orthorhombic ordered Zn<sub>0.5</sub>Cd<sub>0.5</sub>Te (space group Pmc2<sub>1</sub>, orthorhombic) by HSEsol → cell volume per atom 30.8 A^3/atom
monoclinic Rb<sub>2</sub>LaBiS<sub>4</sub> (space group P2/m, monoclinic) by DFT-LDA → cell volume per atom 28.1 A^3/atom
Pt5S3Se5Te2 (space group P3m1), at 4 GPa by HSE06+D3(BJ) → cell volume per atom 18.2 A^3/atom
A15 Nb<sub>3</sub>Au, under biaxial strain of +3% in the (111) plane by hybrid DFT (HSE06) → cell volume per atom 18.0 A^3/atom [measured: unstrained Nb3Au (Pm-3n): volume = 17.56 Å³/atom (diffraction)]
CS14 (space group R-3m), at 4.5 GPa by rVV10 → cell volume per atom 21.1 A^3/atom [measured: CS14 (R-3m) at ambient pressure: volume = 25.30 Å³/atom (diffraction)]
tetragonal AuAlSnS<sub>4</sub> (space group I-4, tetragonal) by SevenNet-l3i5 (machine-learned potential) → cell volume per atom 24.4 A^3/atom
monoclinic Pd<sub>5</sub>PtAg<sub>2</sub> (space group P2/m, monoclinic) by PET-OMat-S (machine-learned potential) → cell volume per atom 15.8 A^3/atom
tetragonal W<sub>5</sub>Cu (space group P4/mmm, tetragonal) by MACE-MPA-0 (machine-learned potential) → cell volume per atom 15.4 A^3/atom